MgCaO2 (Pmmn, No. 59) by vdW-DF-C09 -> computed lowest direct band-gap energy E_dir 4.275 eV
LiF2 (P-1) by HSE06 -> computed lowest direct band-gap energy E_dir 4.403 eV
ordered Ga0.75Al0.25P0.75Sb0.25 (R3m, No. 160), fixed Ga3AlP3As cell by r²SCAN -> computed lowest direct band-gap energy E_dir 0.346 eV
Cs2PdBr3Cl (Amm2) by LC-ωPBE -> computed lowest direct band-gap energy E_dir 8.293 eV, Voigt–Reuss–Hill shear modulus 5.51 GPa, Young's modulus E in the Hill approximation 13.71 GPa, Poisson's ratio (Voigt–Reuss–Hill average) 0.244, longitudinal sound speed in the polycrystalline material 2.107 km/s, shear sound speed (polycrystalline) 1.226 km/s
ordered Cs0.5Na0.5ZnP (P4mm, No. 99) by B3PW91 -> computed lowest direct band-gap energy E_dir 1.647 eV
MgCd3Se2Te2 (Cmm2) by TPSSh -> computed lowest direct band-gap energy E_dir 1.639 eV
InSe (indium monoselenide) (C2/m, No. 12), uniaxially strained by -3% along [001] by HSE06+D3 -> computed lowest direct band-gap energy E_dir 2.006 eV, energy difference ΔE with respect to the unstrained lattice 0.381 meV/atom, tension-positive uniaxial stress -0.244 GPa; vs lab value: unstrained InSe (layered): smallest direct gap 1.42 eV (optical)
ordered In0.5Ga0.25Al0.25As (R3m, No. 160) by GW (G₀W₀@r2SCAN) -> computed lowest direct band-gap energy E_dir 0.961 eV
AlBN2 (R3m, No. 160), at 6 GPa by WC -> computed lowest direct band-gap energy E_dir 3.939 eV
SrMg3O4 (Pm-3m) by HSE06 -> computed lowest direct band-gap energy E_dir 3.781 eV
InGaZnO4 (IGZO) (R3m, No. 160), uniaxially strained by -4.5% along [11-20] by optPBE-vdW -> computed lowest direct band-gap energy E_dir 1.025 eV; vs lab value: unstrained InGaZnO4 (R-3m): band gap 3.27 eV (powder, optical gap)
Sr2AlO3H (I4mm, No. 107) by DD-r2SCANH -> computed lowest direct band-gap energy E_dir 7.299 eV
PtCl3I (C2/m, No. 12), +2.4% equibiaxial strain in (001), other strain components zero by HSE06+D3(BJ) -> computed lowest direct band-gap energy E_dir 1.339 eV
ordered Cs0.5K0.5HI2 (I422, No. 97), at 0.5 GPa by SCAN -> computed lowest direct band-gap energy E_dir 4.258 eV
Ba2ZnF6 (P-3m1, No. 164), uniaxially strained by +0.75% along [0001] by HSE06 -> computed lowest direct band-gap energy E_dir 8.321 eV
Ca2Au2SeTeF2 (P4mm, No. 99), fixed Ca2Ag2SeTeF2 cell by LDA -> computed lowest direct band-gap energy E_dir 0.364 eV
huanzalaite (magnesium tungstate) by mBJ -> computed lowest direct band-gap energy E_dir 4.731 eV; vs lab value: band gap 4.95 eV (77 K, excitation threshold of thermally stimulated luminescence)
C2HgN2S2 (C2/m), at 2 GPa by HSE06+D3 -> computed lowest direct band-gap energy E_dir 3.504 eV
Cd4PbSTe4 (R3m, No. 160), fixed Cd4HgSTe4 cell by r²SCAN -> computed lowest direct band-gap energy E_dir 1.228 eV
Na2TaBiO6 (R3, No. 146) by r²SCAN -> computed lowest direct band-gap energy E_dir 2.133 eV
Sb2SSeTe (P2_1/m, No. 11), biaxial ε_∥ = +3%, (010) plane by vdW-DF-cx -> computed lowest direct band-gap energy E_dir 0.454 eV
BaZrAsPO8 (Cm, No. 8) by mBJ -> computed lowest direct band-gap energy E_dir 5.245 eV
HgZn7S6Te2 (P3m1), +1% biaxial strain in the (0001) plane by TPSSh -> computed lowest direct band-gap energy E_dir 0.862 eV
Ba3SrNb2O9 (P-3m1), +2% uniaxial strain along [11-20] by evGW0@r2SCAN -> computed lowest direct band-gap energy E_dir 4.865 eV